Calculated properties

formula	symmetry	case	method	remark	result	experimental value
TaPtCu₄	F4̄3m	-	DFT-r2SCAN	-	a 6.740 Å; calculated density 13.67 g cm⁻³; average distance from each atom to its closest neighbor 2.519 Å	-
RuIr₃	I4/mmm	-	DFT-r2SCAN	-	a 3.827 Å; unit-cell parameter c 7.656 Å; calculated density 20.07 g cm⁻³; average distance from each atom to its closest neighbor 2.706 Å; shortest Ru nearest-neighbor distance 2.706 Å	-
Li₂SrSe₂	P3̄m1	-	DFT-r2SCAN	-	a 4.330 Å; unit-cell parameter c 7.148 Å; calculated density 3.712 g cm⁻³; average distance from each atom to its closest neighbor 2.686 Å; average distance between Li and its 4 nearest neighbours 2.628 Å	-
GeSb₂Te₄	R3m	-	r2SCAN+rVV10	-	a 4.224 Å; unit-cell parameter c 42.88 Å; calculated density 6.215 g cm⁻³; average distance from each atom to its closest neighbor 2.963 Å	GeSb2Te4 (stable, layered, R-3m): density = 6.467 g/cm³ (calculated from lattice parameters)
Pt2AgGa2	P-3m1	-	DFT-r2SCAN	-	a 4.362 Å; unit-cell parameter c 5.204 Å; calculated density 12.34 g cm⁻³; average distance from each atom to its closest neighbor 2.528 Å	-
chalcopyrite MgSnP₂	-	-	DFT-r2SCAN	-	a 5.900 Å; unit-cell parameter c 11.50 Å; calculated density 3.401 g cm⁻³; average distance from each atom to its closest neighbor 2.527 Å; minimum distance from Mg to its nearest neighbors 2.546 Å; largest Mg–ligand distance in the first coordination shell 2.546 Å	-
K₃VO₄	I4̄2m	-	DFT-r2SCAN	-	a 5.596 Å; unit-cell parameter c 10.27 Å; calculated density 2.398 g cm⁻³; average distance from each atom to its closest neighbor 2.065 Å; minimum distance from O to its nearest neighbors 1.720 Å; largest O–ligand distance in the first coordination shell 1.720 Å	a = 5.93, c = 8.11 Å (β, powder, X-ray diffraction)
Rb₃K₂AgSb₂	R3̄m	-	DFT-HSE06	-	a 6.130 Å; unit-cell parameter c 29.50 Å; calculated density 3.560 g cm⁻³; average distance from each atom to its closest neighbor 3.316 Å; average Sb nearest-neighbor distance 2.694 Å	-
InGaAlN₃	Cmc2₁	-	DFT-r2SCAN	-	a 3.257 Å; unit-cell edge length b 17.09 Å; unit-cell parameter c 5.307 Å; calculated density 5.701 g cm⁻³; average distance from each atom to its closest neighbor 1.934 Å	-
Ca₂FeN₂	C2/m	-	DFT-PBEsol	not the ground state	a 10.68 Å; unit-cell edge length b 4.908 Å; unit-cell parameter c 6.566 Å; calculated density 3.695 g cm⁻³; average distance from each atom to its closest neighbor 2.028 Å; lattice angle β of the conventional cell 121.1 °	-
SrMgS2O8	R-3	+3% biaxial strain in the (0001) plane	DFT-HSE06	-	a 4.952 Å; unit-cell parameter c 21.02 Å; calculated density 3.393 g cm⁻³; average distance from each atom to its closest neighbor 1.644 Å; minimum distance from O to its nearest neighbors 1.474 Å; largest O–ligand distance in the first coordination shell 1.477 Å	-
Li2NiO2	P-3m1	-	DFT-r2SCAN	-	a 3.089 Å; unit-cell parameter c 5.000 Å; calculated density 4.203 g cm⁻³; average distance from each atom to its closest neighbor 1.935 Å	a = 3.095, c = 5.07 Å (powder neutron diffraction)
TaNb2N3	P4/mmm	-	DFT-PBEsol	-	a 4.189 Å; unit-cell parameter c 4.277 Å; calculated density 9.044 g cm⁻³; average distance from each atom to its closest neighbor 2.095 Å	-
thortveitite (Sc2Si2O7)	C2/m	-2.4% biaxial strain in the (001) plane	DFT-r2SCAN	-	a 6.357 Å; unit-cell edge length b 8.295 Å; unit-cell parameter c 4.785 Å; calculated density 3.472 g cm⁻³; average distance from each atom to its closest neighbor 1.699 Å; minimum distance from O to its nearest neighbors 1.601 Å	Sc2Si2O7 (C2/m): a = 6.503, b = 8.498, c = 4.682 Å (structure refinement, on the paper's own axes); unstrained Sc2Si2O7 (thortveitite, C2/m): density = 3.3 g/cm³
RhTeS₂	C2/m	+2.4% biaxial strain in the (001) plane	DFT-r2SCAN	-	a 6.340 Å; unit-cell edge length b 3.652 Å; unit-cell parameter c 7.859 Å; calculated density 5.572 g cm⁻³; average distance from each atom to its closest neighbor 2.462 Å; minimum distance from Rh to its nearest neighbors 2.398 Å	-
FrCdCl₃	P6₃/mmc	-	DFT-r2SCAN	-	a 7.487 Å; unit-cell parameter c 6.508 Å; calculated density 4.644 g cm⁻³; average distance from each atom to its closest neighbor 2.864 Å	-